Calculated properties

TiSiC2 (P3m1), -3% uniaxial strain along [0001], other dimensions held
functional: GW (G0W0@PBE)
remark: doubtful: the step to a band edge, which was taken from another method's bands, may not hold here
calculated electronic band gap: 1.76 eV

GeBi2Te4, sheet, +1% biaxial strain in its plane
functional: PBEsol
remark: doubtful
EA: 4.99 eV

NiO8ICl (R3)
functional: LDA
remark: doubtful: it includes the strain energy of another functional's geometry
formation energy: -0.24 eV atom⁻¹

Al2GaAs3 (Imm2), +3% biaxial strain in the (001) plane
functional: GFN1-xTB (tight binding)
energy relative to the unstrained structure: 9.124 meV per atom
average of the two in-plane principal stresses (tension taken as positive): 2.074 GPa

HfTiVN3 (P-3m1), P-3m1 order with 33% unlike pairs
functional: TPSS
DOS near EF (about ±0.4 eV): 0.512 states/eV per atom

BiSb3Te6 (R3m), -1% biaxial strain in the (0001) plane
functional: PBE+D3(BJ)
energy relative to the unstrained structure: 1.461 meV per atom
average of the two in-plane principal stresses (tension taken as positive): -0.733 GPa

WTi (Cmmm)
functional: r²SCAN
cell volume per atom: 16.0 Å3/atom

NbS2, sheet
functional: MACE-MPA-0 (machine-learned potential)
remark: without LO-TO splitting
highest Γ-point phonon frequency: 351 cm⁻¹

RuZrPBr (Pmm2)
functional: optB88-vdW
remark: doubtful
DOS near EF (about ±0.2 eV): 0.284 states/eV per atom

Mo2W2Nb (Fmmm)
functional: PET-MAD-S 1.6 (machine-learned potential)
cell volume per atom: 16.3 Å3/atom

W3VGe2Si6 (Cm), +1% biaxial strain in the (100) plane
functional: PBEsol
calculated electronic band gap: 0.00 eV

YSc3InN5 (R3m)
functional: PET-OMat-S (machine-learned potential)
bulk modulus: 179 GPa

ordered PtGe0.25Si0.75 (Pm), +2% uniaxial strain along [100]
functional: PBEsol
longest Ge–neighbour distance in the first coordination sphere: 2.929 angstrom
average transverse strain: -0.673 %

Mg3Zn3S5Se (P3m1)
functional: LDA
remark: doubtful: it includes the strain energy of another functional's geometry
formation energy: -1.15 eV atom⁻¹

willemite-II Si3N4 (I-43d)
functional: PET-MAD-S 1.6 (machine-learned potential)
bulk modulus: 259 GPa
expt.: Si3N4 (P63/m): bulk modulus 259 GPa (single crystal, from elastic constants measured by Brillouin scattering)

ceria (CeO2) (Fm-3m), +3% uniaxial strain along [111]
functional: PBE+D3
cell volume per atom: 13.6 Å3/atom
expt.: unstrained CeO2 (Fm-3m): volume 13.20 Å³/atom (diffraction)